Simulation summary

monoclinic gallium oxide was studied in HSE06 hybrid DFT, where its calculated widest band gap in the vicinity of the Fermi level equals 4.106 eV and its calculated HOMO-LUMO gap equals 4.106 eV. In experiments on it, the band gap is 4.98 eV.
tetragonal MgSc2S4 (magnesium scandium sulfide) (space group I41/amd) was studied in HSEsol, where its calculated widest band gap in the vicinity of the Fermi level equals 2.542 eV and its calculated HOMO-LUMO gap equals 2.542 eV. Measurements on MgSc2S4 (Fd-3m) find a band gap of 3.0 eV (powder, 300 K, optical).
Within revPBE, a S dopant on a F site (SF) in cubic Cs2NaYF6 (cesium sodium yttrium fluoride) (space group Fm-3m) (doped with 16.7% sulfur) is found to have a calculated widest band gap in the vicinity of the Fermi level of 4.071 eV and a calculated HOMO-LUMO gap of 0.000 eV.
A neutral La vacancy in LaTeCl (space group Pnma) (24-atom cell) was studied in revPBE+D3(BJ), where its calculated widest band gap in the vicinity of the Fermi level equals 0.879 eV and its calculated HOMO-LUMO gap equals 0.000 eV.
Within HSE06 hybrid DFT, P substituting for S in SrS2 (space group I4/mcm) (1 in 16) (remark: doubtful) is found to have a calculated widest band gap in the vicinity of the Fermi level of 1.125 eV and a total magnetic moment per cell of 0.999 Bohr magnetons. Experiment gives SrS2 (C2/c) a band gap of 2.47 eV (nanostructure, diffuse reflectance).
Within DFT (PBEsol), an As dopant on a P site (AsP) in cubic titanium pyrophosphate (space group Pa-3) (1-in-8 replacement) is found to have a calculated widest band gap in the vicinity of the Fermi level of 2.851 eV and a calculated HOMO-LUMO gap of 2.851 eV.
A neutral Al vacancy (site 4 of 4) in GaAl2N3 (space group Cm) (36-atom cell) was studied in HSE06@PBE, where its calculated widest band gap in the vicinity of the Fermi level equals 2.316 eV, its calculated HOMO-LUMO gap equals 0.650 eV, its total magnetic moment per cell equals 3 Bohr magnetons and its largest on-site spin moment equals 0.247 Bohr magnetons. Measurements on GaAl2N3 (alloy, P63mc) find a band gap of 4.87 eV (film, optical transmittance and reflectance).
Within HSE06@PBE, a neutral Al-on-Ga antisite (AlGa) (site 1 of 2) in tetragonal ordered In0.125Ga0.625Al0.25N (space group I-4m2) (32-atom host supercell) is found to have a calculated widest band gap in the vicinity of the Fermi level of 3.055 eV and a calculated HOMO-LUMO gap of 3.055 eV.
An atomically thin sheet of Bi2 In1 Sb1 Se3 Te3 was studied in DFT (PBE), where its calculated widest band gap in the vicinity of the Fermi level equals 0.702 eV and its calculated HOMO-LUMO gap equals 0.702 eV.
Te11Se (space group P1) was studied in HSE03, where its calculated widest band gap in the vicinity of the Fermi level equals 0.729 eV and its calculated HOMO-LUMO gap equals 0.729 eV.
Within DFT (PBE), a neutral interstitial H atom (H_i) in tetragonal MgO (magnesium oxide) (space group P42/mnm) (32-atom host supercell) is found to have a calculated widest band gap in the vicinity of the Fermi level of 3.296 eV and a calculated HOMO-LUMO gap of 0.000 eV. As measured, undoped MgO (magnesia, Fm-3m) has a band gap of 7.8 eV.
Within r2SCAN meta-GGA, a Cr dopant on a Mo site (CrMo) (site 3 of 3) in orthorhombic ordered W0.25Mo0.75S2 (space group Pmm2) (doped with 16.7% chromium) (remark: doubtful) is found to have a calculated widest band gap in the vicinity of the Fermi level of 0.640 eV and a calculated HOMO-LUMO gap of 0.640 eV.
demicheleite-(I) (bismuth sulfoiodide) was studied in PBE0@PBE, where its calculated widest band gap in the vicinity of the Fermi level equals 3.215 eV and its calculated HOMO-LUMO gap equals 3.215 eV. Experiment gives BiSI (Pnma) a band gap of 1.59 eV.
A C dopant on a N site (CN) (site 1 of 8) in monoclinic ordered Ge1.5Si1.5N4 (space group Pm) (doped with 12.5% carbon) was studied in PBE+D3, where its calculated widest band gap in the vicinity of the Fermi level equals 1.613 eV and its calculated HOMO-LUMO gap equals 0.000 eV.
tetragonal CaF2 (calcium fluoride) (space group I4/mmm) (with +1% equibiaxial strain applied parallel to (001)) was studied in HSE06+D3(BJ), where its calculated widest band gap in the vicinity of the Fermi level equals 9.028 eV and its calculated HOMO-LUMO gap equals 9.028 eV. When unstrained CaF2 (Fm-3m) is measured, the band gap is 11.92 eV.
A C dopant on a N site (CN) in orthorhombic Al3 N1 P2 (space group C222) (1-in-4 replacement) was studied in DFT (PBE), where its calculated widest band gap in the vicinity of the Fermi level equals 0.314 eV and its calculated HOMO-LUMO gap equals 0.000 eV.